Simulation summary

LuThAu2 [Amm2] was studied in r2SCAN, where its computed energy gap equals 0.00 eV.
Ba2AgO2Cl [R-3m] was studied in DD-r2SCANH with spin-orbit coupling, where its computed energy gap equals 5.15 eV.
beta-CuCl was studied in HSE06, where its computed energy gap equals 2.46 eV. Measurements on CuCl (F-43m) find a band gap of 3.4 eV.
Within r2SCAN+rVV10, Cs2CoCrS4 [C2] is found to have a computed energy gap of 0.28 eV.
Within PBE, KLiCrO4 [P63] is found to have a computed energy gap of 2.84 eV.
Au5SeS2 [C2/m] was studied in HSE06, where its computed energy gap equals 1.67 eV.
Within HSE06, BaSi3P2Se4 [P21] is found to have a computed energy gap of 2.08 eV.
Lu2MnO4 [Fd-3m] was studied in r2SCAN, where its computed energy gap equals 3.09 eV.
Within r2SCAN+rVV10, RbTaCl6 [C2/c] is found to have a computed energy gap of 3.09 eV.
t-LiFeO2 [Pna21] was studied in HSE06, where its computed energy gap equals 4.66 eV.
In2O(PO4) [P-1] was studied in r2SCAN, where its computed energy gap equals 2.74 eV.
Within HSE06, Na2BeSi3 [Pmma] is found to have a computed energy gap of 0.00 eV.
Within r2SCAN, Fe2NiB [Pnma] is found to have a computed energy gap of 0.00 eV.
Within HSE06, Cs2BiGaBr6 [Fm-3m] is found to have a computed energy gap of 1.06 eV.
Na2CdSe2 [P21/c] was studied in r2SCAN+rVV10, where its computed energy gap equals 1.78 eV.
RbLiSiP2 [P4222] was studied in evGW0, where its computed energy gap equals 2.65 eV.
Within r2SCAN+rVV10, ZnPt3O6 [Cmmm] is found to have a computed energy gap of 0.57 eV.
Within r2SCAN+rVV10, CsRbS [Pnma] is found to have a computed energy gap of 2.84 eV.
CsKSnI6 [I-4] was studied in G0W0 with spin-orbit coupling, where its computed energy gap equals 1.78 eV.
BaZn(CO3)F2 [P63/m] was studied in HSE06, where its computed energy gap equals 7.15 eV.
Na3HfF7 [Fmm2] was studied in HSE06, where its computed energy gap equals 8.56 eV.
Within HSE06, Ca2HgF6 [R-3m] is found to have a computed energy gap of 4.59 eV.
Within HSE06, SrGe2O5 [P-1] is found to have a computed energy gap of 4.34 eV.
Within r2SCAN, YCoGa4 [Cmcm] is found to have a computed energy gap of 0.00 eV.
MgH2 [Fd-3m] was studied in HSE06, where its computed energy gap equals 5.51 eV.
Fe8Si3O16 [Pm] was studied in r2SCAN+U, where its computed energy gap equals 0.62 eV.
Within PBE0, YbZrF6 [Fm-3m] is found to have a computed energy gap of 3.26 eV.
Within r2SCAN+rVV10, Cs3GdSe3 [P63/m] is found to have a computed energy gap of 1.47 eV.
Within DD-r2SCANH with spin-orbit coupling, Rb2CdSnO4 [I-4] is found to have a computed energy gap of 4.61 eV.
Within HSE06, ordered AsSe0.5S0.5 [P1] is found to have a computed energy gap of 1.28 eV.
Within HSE06, SrSi2O5 [Pmn21] is found to have a computed energy gap of 6.55 eV.
Within r2SCAN, Mg2ZnAs2 [P3m1] is found to have a computed energy gap of 0.97 eV.